DFT results

DFT-HSE06 predicts that the (001) surface of wolframite-type MgMoO4 in P2/c (9.8 Å film) has a calculated smallest direct gap of 4.694 eV. In the lab, bulk MgMoO4 (C2/m) shows a band gap of 4.97 eV (single crystal, optical absorption edge).

HSE06@PBE gives AlGa2P3 in C2 a calculated smallest direct gap of 2.310 eV.

sX-LDA gives the (1 0 0) surface plane of disodium cyanamide (Na2CN2) in C2/m (9.5 Å thick) a calculated smallest direct gap of 3.127 eV.

DFT-HSE06 gives the (11-20) surface plane of B5PAs3Sb in R3m (6.8 Å thick) a calculated smallest direct gap of 1.483 eV.